DFT results

* omeiite (OsAs2) (Pnnm), Ge substituting for As, 1 in 16: revTPSS (remark: doubtful: it includes the strain energy of another functional's geometry) substitution energy E_sub 0.8 eV
* Cr2ICl2Br3, sheet: RPBE+U (remark: doubtful) electron band mass 4.38 m₀
* cubic tantalum monocarbide: MS2 density of states N(E) averaged over approximately EF ± 0.2 eV 0.306 states/eV per atom, Fermi velocity averaged over the Fermi surface 9.841 10⁵ m/s
* NiSi2 (P-3m1), (0001) surface, 15.9 Å film: revPBE density of states N(E) averaged over approximately EF ± 0.2 eV 0.431 states/eV per atom
* ordered Sn0.5Si0.5SSe (C2): PET-OMat-S (machine-learned potential) bulk modulus K 19 GPa
* Ca2MgPtPd (Imm2), (100)-oriented surface, 4.3 Å thin film: PBE surface energy 0.8 J/m^2
* TiSn2S3Se3 (R3), isolated sheet, 2-layer: r2SCAN+D3(BJ) (remark: doubtful) EA 6.1 eV
* ordered Ta0.5Nb0.5N (P-6m2), (11-20)-oriented surface, 7.3 Å thin film: PET-OMat-S (machine-learned potential) surface energy 2.7 J/m^2
* ordered Mg0.8Zn0.2O (C2/m), (110)-oriented surface, 5.6 Å thin film: MACE-MPA-0 (machine-learned potential) surface energy 2.1 J/m^2
* GeSiO4 (P21/c), (010) surface, 6.5 Å film: PBEsol EA 5.5 eV
* AuAg3 (R-3m), (11-20)-oriented surface, 7.2 Å thin film: PBEsol (remark: doubtful) density of states N(E) averaged over approximately EF ± 0.2 eV 0.289 states/eV per atom
* Mg4TeSe3 (P-43m): PBEsol computed largest Eg near the Fermi energy 2.017 eV, computed occupied-unoccupied gap 2.017 eV
* Ti2AlAs (Imm2), (100)-oriented surface, 3.4 Å thin film: PBE density of states N(E) averaged over approximately EF ± 0.2 eV 1.131 states/eV per atom
* ordered WSe1.5Te0.5 (C2/m): r2SCAN+D3(BJ) lattice parameter a 27.48 angstrom, unit-cell parameter b 3.357 angstrom, c-axis lattice parameter 5.805 angstrom, theoretical density 9.262 g/cm3, ⟨dNN⟩ 2.562 angstrom, angle β between the conventional lattice vectors a and c 101.4 degrees
* In5GaSe5S (Cm), isolated sheet, 2-layer: LDA mh* (harmonic average over directions) 2.255 m₀
* TiRhCu2Al8 (P422), V_Cu^{0} (site 1 of 2), 24-atom supercell, referenced to the pure elements: PBEsol E_form 1.6 eV
* cubic BaSnO3 (Pm-3m): PBE Hill-averaged shear modulus GH 88.44 GPa, VRH-averaged elastic modulus E 217.5 GPa, single-crystal elastic constant C11 250.4 GPa, single-crystal elastic constant C12 75.73 GPa, single-crystal elastic constant C44 89.18 GPa, polycrystalline Poisson's ratio ν (Hill average) 0.229; vs measured: shear modulus 99.9 GPa (cubic, ceramic), Young's modulus 244 GPa (ceramic, 298 K, 95% dense), Poisson's ratio 0.221 (polycrystal, 95% dense, ultrasonic pulse-echo)
* TaNbC2 (R-3m), neutral Ta-on-Nb antisite, 28-atom cell, from the pure elements: PBEsol E_form -0.1 eV
* θ-CuGa2 (P4/mmm), Al substituting for Ga, 25% Al: PBEsol lattice parameter a 2.803 angstrom, c-axis lattice parameter 5.752 angstrom, average distance from the impurity site to the 9 nearest atoms 2.657 angstrom, ΔV_atom/V_atom 0.074 %
* TaSi2 (I4/mmm), (101) surface, 9.1 Å film: LDA (remark: doubtful: it includes the strain energy of another functional's geometry) surface energy 2.4 J/m^2
* ordered W0.5Mo0.5Ge0.5Si1.5 (Amm2), (010)-oriented surface, 6.8 Å thin film: PBE (remark: doubtful) density of states N(E) averaged over approximately EF ± 0.2 eV 0.646 states/eV per atom
* In2GaSb3 (Cm): r²SCAN lattice parameter a 7.854 angstrom, unit-cell parameter b 13.61 angstrom, c-axis lattice parameter 4.528 angstrom
* CoNi4Si5 (Cmmm): MACE-MPA-0 (machine-learned potential) Γ-point frequency of the computational cell's topmost phonon branch 323.6 1/cm
* Ge2SSe, neutral Ge vacancy (next to 1 S and 2 Se) in a sheet, 32-atom cell: PBEsol (remark: doubtful) WF 4.9 eV